## AgInSn (F4̄3m)
PBE+D3(BJ) results
lowest Γ-point phonon frequency excluding acoustic modes (imaginary reported as negative): 72.83 cm^-1

## CoNi₂Fe₂ (I4/mmm), in the CoNi₂Al₂ lattice
revPBE results
calculated band gap E_g: 0.00 eV

## TiSnSi₂O₈ (C2)
PBEsol results
remark: doubtful: the cells may differ in a second way, such as a distortion that only some of them made, so their differences needn't come from the stated change
m_e*: 1.05 m₀

## BST 50/50 (BaSrTi₂O₆) (Amm2)
PBEsol results
volume: 12.4 Å3/atom

## FeMn₂ (P3̄m1)
rVV10 results
remark: doubtful
E_f: 0.07 eV atom⁻¹

## Cd7S5Se2 (I-4m2), +3.38% shear strain between [001] and [110]
PBEsol results
m_e*: 0.09 m₀

## CuInPCl (I2₁2₁2₁), +1% isotropic strain within the (001) plane
PBEsol results
remark: doubtful
⟨σ_∥⟩ (tension positive): 0.580 GPa

## SbBP₂ (P3m1)
PBEsol results
remark: without LO-TO splitting
highest-frequency Γ mode without LO–TO splitting: 793 cm^-1

## InGaAsSb (Pmm2), +1.6% biaxial strain in the (100) plane
PBEsol results
E_strain: 4.802 meV atom⁻¹
⟨σ_∥⟩ (tension positive): 1.713 GPa

## Ti₂PtSe₂Te₄ (P3m1)
PBEsol results
calculated band gap E_g: 0.00 eV

## wurtzite indium(III) nitride, -1% isotropic strain within the (101̄0) plane
GFN1-xTB (tight binding) results
remark: without LO-TO splitting
highest-frequency Γ mode without LO–TO splitting: 437 cm^-1
experiment: InN (F-43m): highest zone-centre phonon 457 cm⁻¹ (film, Raman scattering)

## Ru₂AsS (Pmm2), external pressure of 10 GPa
LDA results
electronic density of states near the Fermi level (within about 0.2 eV): 0.510 states/eV per atom
average electron speed at the Fermi level: 3.841 10⁵ m/s

## CuInSn₂ (P6̄m2)
PBEsol results
E_f: 0.02 eV atom⁻¹

## Hg₆PSb (P6̄m2)
PBE+D3(BJ) results
electronic density of states near the Fermi level (within about 0.2 eV): 0.467 states/eV per atom

## CoNi3Ge2Si2 (Pm)
PBEsol results
remark: without LO-TO splitting
highest-frequency Γ mode without LO–TO splitting: 409 cm^-1

## Y₂TaNbO₈ (C2)
HSE06@PBE results
calculated minimum direct energy gap: 5.861 eV

## Ba2SnRuO6 (Fm-3m)
RPBE results
volume: 14.7 Å3/atom

## Ni₂Cu (P3̄m1)
PBEsol results
theoretical density: 9.374 g/cm3
average nearest-neighbor distance ⟨d_NN⟩: 2.456 Å
a: 2.463 Å
cell length c: 24.41 Å
mean distance between the nickel site and the 12 closest atoms: 2.466 Å

## HfSnS₃Se (P3m1)
PBE+D3(BJ) results
volume: 22.9 Å3/atom

## zirconium(IV) chloride (ZrCl₄) (P2/c), external pressure of 3 GPa
PBE+D2 results
volume: 24.2 Å3/atom
experiment: ZrCl4 (P2/c) at ambient pressure: volume 27.82 Å³/atom (diffraction)

## KAs₄O₆I (P6/mmm)
HSE06@PBE results
calculated band gap E_g: 3.40 eV

## LiLaCdAs₂ (Pmmm), external pressure of 5 GPa
PBEsol results
electronic density of states near the Fermi level (within about 0.2 eV): 0.258 states/eV per atom

## gadolinium scandium oxide (GdScO₃) (Pmm2)
PBE results
net spin moment: 1.40 μB per atom

## MgZnO2 (Pmn21)
SCAN results
remark: doubtful
orientationally averaged effective hole mass (harmonic average): 0.935 m₀

## fluorite-type nickel disilicide, external pressure of 8 GPa
r2SCAN results
electronic density of states near the Fermi level (within about 0.2 eV): 0.269 states/eV per atom
average electron speed at the Fermi level: 7.097 10⁵ m/s

## Rb₄CdAsP (R3m), in the K₄CdAsP lattice
PBEsol results
calculated minimum direct energy gap: 0.982 eV

## Cr₂As (P4/nmm), +1% isotropic strain within the (001) plane
LDA results
calculated band gap E_g: 0.00 eV

## YGa₂N₃ (P3̄m1)
PBEsol results
orientationally averaged effective hole mass (harmonic average): 0.680 m₀

## B2 iron rhodium
MS2 results
electronic density of states near the Fermi level (within about 0.2 eV): 0.888 states/eV per atom
average electron speed at the Fermi level: 3.116 10⁵ m/s
spin polarization around the Fermi energy: -80.64 %
largest atomic spin magnetic moment: 3.285 μB
experiment: ordered moment 3.17 μB (CsCl type, for Fe, ferromagnetic state above 320 K, near-equiatomic)

## dihafnium nitride (Hf₂N) (P4₂/mnm), external pressure of 8 GPa
PBEsol results
volume: 14.5 Å3/atom

## VFeBi (F4̄3m)
r2SCAN results
remark: without LO-TO splitting
highest-frequency Γ mode without LO–TO splitting: 252 cm^-1

## MoSSe (P-6m2), P-6m2 order with 35% unlike pairs
PBE+D3(BJ) results
E_f: -0.83 eV atom⁻¹